SrNi4Sn2 (I4/mcm): calculated and measured properties

Lattice constant c: calculated: PBE 7.784 Å; r²SCAN 7.726 Å | lab: 7.748 Å (cell quoted from ICSD entry 418131)
Lattice constant a: calculated: r²SCAN 7.835 Å; PBE 7.894 Å | lab: 7.892 Å (cell quoted from ICSD entry 418131)